| formula | space group | case | method | remark | result | lab value |
|---|---|---|---|---|---|---|
| Mn2SeSO8 | Amm2 | - | r2SCAN | - | distance from Se to its farthest first-shell neighbor 1.674 Å | - |
| tetragonal Ru₂Sn₃ | - | - | PBE | - | volume per atom 19.9 Å^3/atom | volume 18.88 Å³/atom (diffraction) |
| Mn3IrO | P-4m2 | - | r2SCAN | - | density of states within about 0.4 eV of the Fermi energy 0.426 states/eV per atom; spin polarization near E_F -12.87 %; largest single-site spin moment (m_max) 4.020 Bohr magnetons | - |
| Ba₄FeNiO₈ | Pc | - | HSEsol | - | magnetic moment 0.43 μB per atom | - |
| Fe₆MnPt | P4/mmm | - | LDA | doubtful | magnetic moment 0.86 μB per atom | - |
| Li2LaSn | Fm-3m | - | PBE | - | volume per atom 21.7 Å^3/atom | - |
| LiSbSeTe | P3m1 | - | PBE0 | - | computed minimum vertical band gap 1.991 eV | - |
| BCNb₄P₂ | P-3m1 | - | SevenNet-0 (machine-learned potential) | - | C44 90.77 GPa | - |
| CaP₂Rh₂ | I4/mmm | - | PBE | - | calculated density 6.442 g/cm^3; ⟨d_NN⟩ 2.479 Å; unit cell dimension a 4.038 Å; length of lattice vector c 9.732 Å; average of the 20 shortest interatomic distances from the Ca site 3.271 Å | a = 4.018, c = 9.655 Å (ThCr2Si2-type collapsed tetragonal, single crystal, X-ray diffraction) |
| CGeO₄ | P4/nbm | - | SevenNet-l3i5 (machine-learned potential) | - | volume per atom 8.3 Å^3/atom | - |
| C₈Mo₃Si₅ | P3m1 | +0.75% biaxial strain in the (0001) plane | r2SCAN | - | volume per atom 11.4 Å^3/atom | - |
| ZrN | Fm-3m | on the lattice of TiN | LDA | - | B_0 708 GPa | unstrained ZrN (cubic rocksalt, Fm-3m): bulk modulus 249 GPa |
| beta-tungsten silicide | - | - | PBEsol | - | E − E(MoSi₂-type) 67.57 meV atom⁻¹ | - |
| Al₂BGaN₄ | P3m1 | - | PBEsol | - | volume per atom 9.6 Å^3/atom | - |
| HfTaNbZrO8 | Cmm2 | +3% uniaxial strain along [100], other dimensions held | r2SCAN | doubtful | density of states within about 0.4 eV of the Fermi energy 0.501 states/eV per atom | - |
| hafnium(IV) silicate | Fmmm | -2.4% uniaxial strain along [010], other dimensions held | MACE-MPA-0 (machine-learned potential) | - | elastic strain energy 4.948 meV atom⁻¹; σ_uniaxial (tensile > 0) -2.730 GPa | - |
| bilayer calcium ruthenate | I4/mmm | - | MACE-MPA-0 (machine-learned potential) | - | C44 54.63 GPa | - |
| aluminum orthotantalate | I4₁md | -1.5% biaxial strain in the (001) plane | PBE | - | effective mass of electrons 1.31 m_e | - |
| GePt₄Si₃ | Pmc2₁ | - | r2SCAN | - | volume per atom 15.4 Å^3/atom | - |
| Pb₃Y | Pm-3m | - | optB88-vdW | doubtful | density of states within about 0.2 eV of the Fermi energy 0.577 states/eV per atom | - |
| GdO₃PdRb | C2/m | - | PBE+U | - | E_form -2.29 eV per atom | - |
| TaN | P-62m | +2% biaxial strain in the (0001) plane | PBEsol | - | elastic strain energy 18.86 meV atom⁻¹; mean biaxial stress (tension positive) 13.26 GPa | - |
| CoCuPSb | P3m1 | +2% biaxial strain in the (11-20) plane | LDA | - | density of states within about 0.2 eV of the Fermi energy 0.521 states/eV per atom; ⟨v_F⟩ 5.147 10⁵ m/s; elastic strain energy 5.979 meV atom⁻¹; mean biaxial stress (tension positive) 3.162 GPa | - |
| Ga₄PSb₃ | P-43m | - | MACE-MPA-0 (machine-learned potential) | - | frequency of the lowest Γ-point optical mode (negative values denote imaginary frequencies) 59.96 1/cm | - |